Calculated properties

Formula, Symmetry, System, Theory, Remark, Result, lab value
Sn2ZnMo3V6, Immm, lattice parameters set to V6Mo3Al2Zn values, r²SCAN, -, calculated bandgap 0.00 eV, -
Ga3IrSr, I4mm, -, SCAN, -, atomic volume 20.2 Å3/atom, -
mercuric oxide, P3221, uniaxial strain ε = +2.4% along [0001], DFT-LDA, -, atomic volume 15.4 Å3/atom, unstrained HgO (Imm2): volume = 16.13 Å³/atom (diffraction)
CdSiN2, R-3m, -, WC, -, mean density of states in a window of roughly ±0.2 eV centred on EF 0.207 states/eV per atom; average Fermi velocity 2.421 10⁵ m/s, -
FeNi2Te4, C2/m, at 2.5 GPa, r²SCAN, "doubtful: the average over energy may be far from the value at the Fermi level itself, and can even change the other way", mean density of states in a window of roughly ±0.2 eV centred on EF 0.702 states/eV per atom, -
Ti2Mn2Al3Ga, I4mm, -, GGA-PBEsol, -, atomic volume 14.1 Å3/atom, -
bromosilane, Cmc21, at a pressure of 1 GPa, r²SCAN+D3(BJ), -, atomic volume 15.6 Å3/atom, -
CuGePSe, R3m, -, GGA-PBEsol, without LO-TO splitting, highest optical phonon frequency at Γ 378 cm⁻¹, -
MnFe2Ni3, P2/m, -, PET-OMat-S (machine-learned potential), -, atomic volume 11.4 Å3/atom, -
Ga5IrLa, P4/mmm, -, GAM, -, heat of formation -0.55 eV per atom, -
AuCrZr2, Fm-3m, lattice parameters set to Zr2MoAu values, GGA-PBEsol, -, net magnetization 0.00 μ_B/atom, -
Si3C2, Cm, ε_biax = -0.8% in the (001) plane, r²SCAN, -, frequency of the lowest Γ-point optical mode (negative values denote imaginary frequencies) 166.0 cm⁻¹, -